Computed values

HSE06@PBE predicts that SnSiO$_4$ (space group P2$_1$/c, monoclinic) has a computed band gap E$_g$ of 3.7 eV.

GGA-PBEsol predicts that a neutral O vacancy in yttrium sesquioxide (space group P6/mmm, hexagonal) (cell size N$_{atoms}$ = 30) (remark: doubtful: the moment doesn't fit the electron count, so bands are partly filled on this k-mesh) has a net spin magnetic moment per cell of 0.592 μ_B and a maximum site-projected spin moment of 0.079 μ_B.

PET-OMat-S (machine-learned potential) predicts that Zn5S4Te (space group I-4m2) has a min. optical phonon freq. at Γ (imag. as negative) of 47.55 cm^-1.

PET-MAD-S 1.6 (machine-learned potential) gives the (11-20) surface of Ga2PAs (space group P3m1) (5.9 Å film) a specific surface energy of 0.7 J/m^2.

r²SCAN gives PtPdNi$_2$Ge$_4$ (space group Pm, monoclinic) an E$_{form}$ of -0.4 eV/atom.

GGA-PBE gives Cd$_2$HgZn$_2$SeS$_4$ (space group Cm, monoclinic) an E$_{form}$ of -0.6 eV/atom.

GGA-PBE predicts that AlTaCSi(11$\bar{2}$0) surface (space group R3m, rhombohedral) (slab thickness = 7.6 Å) has a ⟨d$_{NN}$⟩ of 2.141 Å, a vertical distance between the film's topmost and bottommost nuclei of 6.517 Å and a minimum interatomic distance of 2.003 Å.

GGA-PBE gives Ga$_2$AlSb$_3$(11$\bar{2}$0) surface (space group P3m1, trigonal) (slab thickness = 6.6 Å) a ⟨d$_{NN}$⟩ of 2.688 Å, a vertical distance between the film's topmost and bottommost nuclei of 4.930 Å and a minimum interatomic distance of 2.675 Å.

PET-OMAD-S (machine-learned potential) gives LaPd$_2$Ge$_2$(100) surface (space group I4/mmm, tetragonal) (slab thickness = 6.5 Å) a specific surface energy of 1.1 J/m^2.

GGA-PBEsol predicts that thallium(I) metavanadate(010) surface (space group Pbcm, orthorhombic) (slab thickness = 5.5 Å) has a specific surface energy of 0.2 J/m^2.

r²SCAN+rVV10 gives Sn3GeSe4 (space group Pm-3m) a volume of 26 Å^3/atom.

PBE+D3(BJ) gives an isolated sheet of hafnium(IV) oxide (space group P$\bar{3}$m1, trigonal) (1L) a cleavage energy of 0.3 J/m^2.

r²SCAN predicts that TiVO$_4$(010) surface (space group Cmmm, orthorhombic) (slab thickness = 6.4 Å) has an electron affinity of 5.0 eV.

GGA-PBEsol predicts that Cd incorporated on the Ca sublattice in Ca$_2$NiH$_4$ (space group Cmmm, orthorhombic) (substituted fraction x = 1/8) has a ΔE$_{sub}$ of 1.4 eV.

SevenNet-l3i5 (machine-learned potential) gives zinc-blende ZnTe a volume of 30 Å^3/atom. In the lab, it shows a volume of 28.22 Å³/atom (diffraction).

HSE06@PBE predicts that tetragonal rutile tin(IV) oxide(110) surface (slab thickness = 10.1 Å) has a computed direct band gap of 2.262 eV. As measured, bulk SnO2 (P42/mnm) has a band gap of 3.6 eV (bulk).